DFT results

1. PbIn<sub>2</sub>Cl<sub>2</sub>Br<sub>2</sub> in C2/m, -2.4% (001) biaxial strain: r²SCAN+rVV10 direction-averaged hole mass m<sub>h</sub> (harmonic mean) 0.617 m₀, strain energy 0.877 meV/atom, avg. in-plane stress (+ = tension) -0.228 GPa
2. CuAlS2 in P42/m: HLE17 direction-averaged hole mass m<sub>h</sub> (harmonic mean) 1.377 m₀ [expt.: CuAlS2 (I-42d): hole mass 1.1 m_e (single crystal, heavy holes, topmost valence band V1, from exciton translation mass 1.0-1.3, exciton reflectivity analysis)]
3. ZnGeO3 in P21/m: rSCAN (remark: doubtful) direction-averaged hole mass m<sub>h</sub> (harmonic mean) 2.109 m₀
4. Kr in Im-3m: WC (remark: doubtful) direction-averaged hole mass m<sub>h</sub> (harmonic mean) 2.996 m₀
5. AlGa<sub>6</sub>PSb<sub>6</sub> in Imm2, -3% (001) biaxial strain: r²SCAN direction-averaged hole mass m<sub>h</sub> (harmonic mean) 0.175 m₀, strain energy 16.20 meV/atom, avg. in-plane stress (+ = tension) -3.286 GPa
6. C15H10O2 in P-1: rVV10 direction-averaged hole mass m<sub>h</sub> (harmonic mean) 2.256 m₀
7. C<sub>6</sub>H<sub>14</sub>Cl<sub>2</sub>N<sub>2</sub>O<sub>2</sub>Zn in P-1, 6 GPa: rVV10 (remark: doubtful) direction-averaged hole mass m<sub>h</sub> (harmonic mean) 4.071 m₀
8. BeCa<sub>3</sub>N<sub>2</sub>O in P4/mmm: TM direction-averaged hole mass m<sub>h</sub> (harmonic mean) 0.738 m₀
9. LiCuIn2Se4 in I-42m: r²SCAN direction-averaged hole mass m<sub>h</sub> (harmonic mean) 0.433 m₀
10. AgBC<sub>4</sub>N<sub>4</sub> in P-43m, 3 GPa: HSE (remark: doubtful) direction-averaged hole mass m<sub>h</sub> (harmonic mean) 4.046 m₀
11. Mg<sub>2</sub>Hg<sub>3</sub>ZnS<sub>6</sub> (magnesium mercury zinc sulfide) in P3m1, 2 GPa: mBJ direction-averaged hole mass m<sub>h</sub> (harmonic mean) 0.576 m₀
12. C5H10N10O2 in P-1: r²SCAN+D4 direction-averaged hole mass m<sub>h</sub> (harmonic mean) 4.430 m₀
13. SnGeSi<sub>3</sub> in Imm2: r²SCAN direction-averaged hole mass m<sub>h</sub> (harmonic mean) 0.154 m₀
14. C<sub>10</sub>H<sub>14</sub>O<sub>4</sub>Pt in P-1, -2.4% (001) biaxial strain: r²SCAN+rVV10 (remark: doubtful) direction-averaged hole mass m<sub>h</sub> (harmonic mean) 1.779 m₀
15. C<sub>3</sub>H<sub>9</sub>ClPb in P2<sub>1</sub>/m, 4 GPa: GLLB-SC (remark: doubtful) direction-averaged hole mass m<sub>h</sub> (harmonic mean) 1.949 m₀
16. C16H22Br6F2As2Sn in P-1: r²SCAN+D3(BJ) (remark: doubtful) direction-averaged hole mass m<sub>h</sub> (harmonic mean) 3.954 m₀
17. AlGa<sub>5</sub>B<sub>2</sub>N<sub>8</sub> in P3m1, 3 GPa: r²SCAN direction-averaged hole mass m<sub>h</sub> (harmonic mean) 0.667 m₀
18. Li2ZnGeSe4 in Pmn21: GGA-PBEsol direction-averaged hole mass m<sub>h</sub> (harmonic mean) 0.523 m₀
19. CTe2 in Pa-3: LDA direction-averaged hole mass m<sub>h</sub> (harmonic mean) 0.451 m₀
20. HfO3 in Cmcm, -0.5% biaxial strain in the (010) plane: rev-vdW-DF2 (remark: doubtful) direction-averaged hole mass m<sub>h</sub> (harmonic mean) 3.371 m₀
21. Li<sub>2</sub>AgF<sub>3</sub> (lithium silver fluoride) in P-3m1, 6 GPa: AM05 (remark: doubtful) direction-averaged hole mass m<sub>h</sub> (harmonic mean) 2.586 m₀
22. C8H6N2O2S4 in P-1, at 1.5 GPa: rVV10 direction-averaged hole mass m<sub>h</sub> (harmonic mean) 0.573 m₀
23. Al<sub>5</sub>Ga<sub>3</sub>P<sub>7</sub>As in R3m, -1.5% (0001) biaxial strain: r²SCAN direction-averaged hole mass m<sub>h</sub> (harmonic mean) 0.390 m₀, strain energy 6.154 meV/atom, avg. in-plane stress (+ = tension) -3.186 GPa
24. beta-cristobalite SiO2 in I-42d, +2.4% biaxial strain in the (100) plane, other dimensions held: HSE (remark: doubtful: two programs disagree under PBEsol) direction-averaged hole mass m<sub>h</sub> (harmonic mean) 2.122 m₀
25. C8H18N2Te4 in C2/m, +0.75% biaxial strain in the (100) plane: r²SCAN+D3(BJ) direction-averaged hole mass m<sub>h</sub> (harmonic mean) 1.124 m₀
26. SrYAgSe<sub>3</sub> (strontium yttrium silver selenide) in Cmcm, +0.5% (100) biaxial strain: r²SCAN direction-averaged hole mass m<sub>h</sub> (harmonic mean) 0.480 m₀, strain energy 0.324 meV/atom, avg. in-plane stress (+ = tension) 0.451 GPa
27. Ga<sub>2</sub>S<sub>3</sub> (gallium sulfide) in I4<sub>1</sub>md, ε_[001] = +1%, uniaxial: mBJ direction-averaged hole mass m<sub>h</sub> (harmonic mean) 0.935 m₀
28. Na4CdAs2 in R-3m, -1.2% biaxial strain in the (0001) plane: r²SCAN direction-averaged hole mass m<sub>h</sub> (harmonic mean) 0.702 m₀, strain energy 1.407 meV/atom, avg. in-plane stress (+ = tension) -0.672 GPa
29. Ca2ScAgS4 in P2/m, +2.4% uniaxial strain along [100]: GGA-PBEsol (remark: doubtful: the gap is so narrow that the bands may be inverted) direction-averaged hole mass m<sub>h</sub> (harmonic mean) 0.531 m₀
30. C<sub>18</sub>H<sub>4</sub>F<sub>4</sub>N<sub>4</sub>S<sub>4</sub> in P-1: r²SCAN+D4 direction-averaged hole mass m<sub>h</sub> (harmonic mean) 2.886 m₀
31. NiPS<sub>3</sub> in C2/m, ε_[100] = +2%, uniaxial: r²SCAN+rVV10 direction-averaged hole mass m<sub>h</sub> (harmonic mean) 0.973 m₀, highest spin moment of any atom 1.365 μ_B, strain energy 3.087 meV/atom, uniaxial tensile stress (negative in compression) 2.748 GPa [expt.: unstrained NiPS3 (monoclinic layered honeycomb, C2/m): ordered moment 1.05 μB (for Ni, quoted from earlier experiment)]
32. C<sub>4</sub>H<sub>5</sub>F<sub>2</sub>NO<sub>2</sub> in P2<sub>1</sub>/c, 1.5 GPa: r²SCAN (remark: doubtful) direction-averaged hole mass m<sub>h</sub> (harmonic mean) 7.305 m₀